First-principles data

Formula; Space group; Case; Method; Remark; Result; experiment
Sr2ZrSnO6; P4/mcc; -; r2SCAN meta-GGA; -; energy difference ΔE with respect to the I4/m ordered configuration 7.436 meV per atom; -
rubidium manganese tin oxide RbMnSn₃O₈; Cm, #8; -; PBE+U; -; heat of formation -2.1 eV atom⁻¹; -
BaHI; P4/nmm, #129; +2.25% shear, axes [100] and [001]; r2SCAN meta-GGA; -; harmonic mean of the directional hole effective masses 0.726 mₑ; -
gallium aluminum arsenide Ga₂Al₅As₇; C2, #5; (100) biaxial strain, ε = -3%; GGA-PBE; -; computed direct band gap 1.627 eV; -
Cs₂LiGaH₄F₂; C2/m, #12; -2% uniaxial strain parallel to [001]; PBE+D4; doubtful; harmonic mean of the directional hole effective masses 0.898 mₑ; -
half-Heusler MgCuSb; F-43m; -1.5% biaxial strain in the (001) plane; r2SCAN meta-GGA; -; DOS near E_F (about ±0.2 eV) 0.093 states/eV per atom; -
potassium vanadium fluoride K₂VF₇; Pmmn, #59; -; PBE+U; -; largest local magnetic moment (spin contribution) 0.000 μ_B; -
ZnSiN₂; P3m1, #156; -; GGA-PBEsol; without LO-TO splitting; top zone-centre optical mode 999 cm^-1; -
Na2SbNbO6; R-3; -; HSE06@PBE; -; computed E_gap 4.6 eV; -
FeTeSe; Pmn2₁, #31; (001) biaxial strain, ε = +2%; GGA-PBE; doubtful; total energy per atom referenced to zero strain 11.21 meV per atom; -
barium magnesium phosphide BaMg₂P₂; P3̄m1, #164; ε_biax = +2.4% in the (101̄0) plane, all other strains zero; GW (G0W0@LDA); -; computed direct band gap 2.267 eV; -
intermetallic CdZn; Fd3̄m, #227; -; r2SCAN meta-GGA; without LO-TO splitting; top zone-centre optical mode 119 cm^-1; -
C40 VSi2; P6422; -4.5% biaxial strain in the (10-10) plane; r2SCAN meta-GGA; -; "c-axis length 6.037 Å; crystallographic density D_x 5.102 g/cc; average nearest-neighbor distance ⟨d_NN⟩ 2.379 Å; minimum first-shell distance around V 2.395 Å; maximum first-shell V–neighbour separation r_max 2.716 Å; out-of-plane strain ε_⊥ for the (101̄0) orientation 1.992 %"; "unstrained VSi2 (CrSi2 type, P6222): density = 4.71 g/cm³ (X-ray density); unstrained VSi2 (P6222): a = 4.571, c = 6.372 Å"
SnSiO₄; F4̄3m, #216; -; GGA-PBEsol; -; "Hill-averaged Poisson ratio 0.406; aggregate compressional wave velocity V_P 7.311 km/s; polycrystalline shear wave velocity 2.907 km/s; θ_D from elastic constants 347.9 K"; -
Ga₅P₂As₂Sb; I4̄m2, #119; -; PET-OMAD-S (machine-learned potential); -; K_0 65 GPa; -
Cs2PbCdCl6; P4/mmm; -; GGA-PBEsol; -; heat of formation -1.5 eV atom⁻¹; -
intermetallic AuAg₉In₂; Cmmm, #65; -; GGA-PBE; -; maximum first-shell Ag–neighbour separation r_max 3.044 Å; -
monoclinic HfO₂; -; -; GGA-PBEsol; -; m_e* 1.26 mₑ; -
intermetallic Fe₂MnPd₂Ni₃; Pmm2, #25; -; PET-OMat-S (machine-learned potential); "not the ground state; without LO-TO splitting"; top zone-centre optical mode 254 cm^-1; -
lanthanum ruthenium aluminum oxide La₂RuAlO₆; Fm3̄m, #225; -; GGA-PBE; doubtful: it includes the strain energy of another functional's geometry; heat of formation -2.7 eV atom⁻¹; -
HfSiN₂O; Cm, #8; -; SevenNet-0 (machine-learned potential); -; heat of formation -1.8 eV atom⁻¹; -
wurtzite SiC; -; +2.4% uniaxial strain parallel to [11̄00]; GGA-PBEsol; -; average volume per atom 11 A^3/atom; unstrained SiC (P63mc): volume = 10.34 Å³/atom (diffraction)
lithium tantalum niobium oxide Li₂TaNbO₆; R3̄, #148; under 6 GPa; HSE06@PBE; -; computed direct band gap 5.021 eV; -
ScSb₃SeTe₅; Pm, #6; -; vdW-DF-C09; -; heat of formation -0.5 eV atom⁻¹; -